crystal; space group; case; theory; remark; result; measured
Hf8N5; P-4m2; interstitial F; r2SCAN; -; "F–host binding energy for a single guest atom 3.03 eV; relaxation volume of one F interstitial 4.0 Å^3; change in total magnetic moment of the cell on adding one F atom 0.88 Bohr magnetons"; -
zirconium tungsten silicide (ZrWSi); Pnma; (001)-oriented surface; r2SCAN; -; E_surf 2.62 J/m^2; -
SiO2; Cm; -; HSE06; -; theoretical direct gap E_g^dir 7.45 eV; SiO2 (P42/mnm): optical gap = 8.75 eV (single crystal, 290 K, optical absorption threshold)
Zr3Ti2Ga3 intermetallic; P63/mcm; -; r2SCAN; -; ΔE_f -0.59 eV per atom; -
Ta3B2; P4/mbm; interstitial O; r2SCAN; -; "O–host binding energy for a single guest atom 1.08 eV; relaxation volume of one O interstitial 7.5 Å^3"; -
La2Ni2Ag; Cmmm; neutral Ni vacancy, Ni-rich; r2SCAN; -; formation enthalpy 0.49 eV; -
HfTi5N6; C2/m; (10-1) surface; r2SCAN; -; electron work function 2.61 eV; -
Li2BaBi2; I4/mmm; -; r2SCAN; -; atomic volume 29.2 Å^3/atom; -
cesium erbium iron selenide (CsErFeSe3); Cmcm; -; r2SCAN; 4f levels left out; theoretical direct gap E_g^dir 0.52 eV; -
bismuth copper sulfide (BiCuS); Pnma; -; r2SCAN; -; magnetization M 0.00 μB per atom; -
La2Sc2O5; Imma; interstitial He; r2SCAN; -; "relaxation volume of one He interstitial 7.4 Å^3; change in total magnetic moment of the cell on adding one He atom 0.00 Bohr magnetons"; -
SrRhPtSn2 intermetallic; P4/nmm; (100)-oriented surface; r2SCAN; -; E_surf 0.99 J/m^2; -
ScZn11Al intermetallic; Imm2; (110)-oriented surface; r2SCAN; -; E_surf 1.02 J/m^2; -
platinum zinc antimonide (PtZnSb); F-43m; -; r2SCAN; -; "rigidity modulus 25 GPa; Young modulus 70 GPa"; -
scandium zirconium nitride (Sc3Zr5N8); R-3m; neutral N vacancy (VN); r2SCAN with the RPA's correction; -; nitrogen vacancy energy E_vac with the random-phase approximation (RPA) correction 3.76 eV; -
Ti4ZnAl11 intermetallic; P4/mmm; -; r2SCAN; -; "rigidity modulus 83 GPa; Young modulus 201 GPa"; -
scandium hafnium nitride (Sc5Hf3N8); R-3m; -; r2SCAN+rVV10; -; theoretical bandgap 0.00 eV; -
Ti8C4N3 (001) surface; C2/m; -; r2SCAN; -; E_surf 1.79 J/m^2; -
hafnium titanate (HfTiO4); P21212; (101)-oriented surface; r2SCAN+rVV10; -; E_surf 1.47 J/m^2; -
mercury cadmium selenide (Hg2CdSe3); Cc; -; r2SCAN+rVV10; -; ΔE_f -0.39 eV per atom; -
Cu2BeSiTe4 (102) surface; I-42m; slab: large; the study of adsorption in HSE06+D4 (starting from r2SCAN+rVV10's structures); at this coverage; E_ads(H) from HSE06+D4 -0.65 eV; -
Sb2S6O21; P-1; -; HSE06+D3; -; theoretical bandgap 6.09 eV; -
strontium aluminate (SrAl2O4); P6322; -; HSE06; -; theoretical bandgap 5.18 eV; SrAl2O4 (P21): band gap = 6.5 eV
orthorhombic lanthanum dititanate; Cmc21; -; HSE06; -; theoretical direct gap E_g^dir 4.61 eV; La2Ti2O7 (monoclinic perovskite, P21): band gap = 3.8 eV
Y5Pb3; P63/mcm; -; revTPSS; -; atomic volume 28.9 Å^3/atom; -
double perovskite Ba2DySbO6; -; -; DD-r2SCANH; 4f levels left out; difference between the lowest direct and fundamental band gaps (E_dir − E_g) in DD-r2SCANH 0.00 eV; -
Sr3Pd4Sb4; Immm; -; r2SCAN; -; ΔE_f -0.93 eV per atom; -
BaPt3Au2 intermetallic; P6/mmm; -; r2SCAN; -; "rigidity modulus 54 GPa; Young modulus 143 GPa"; -
bismuth indium niobium oxide (Bi2InNbO7); Imma; -; r2SCAN; -; "ρ 8.09 g/cc; energy relative to competing phases 58 meV atom⁻¹; cohesive energy 4.94 eV per atom"; -
Ba3Au4Ga4; Immm; -; r2SCAN; -; ΔE_f -0.66 eV per atom; -
strontium palladium phosphide (SrPd3P2); C2/m; (31-2)-oriented surface; RPBE; -; electron work function 3.65 eV; -
gasparite-(La) (lanthanum arsenate); -; -; HSE06; -; magnetization M 0.00 μB per atom; -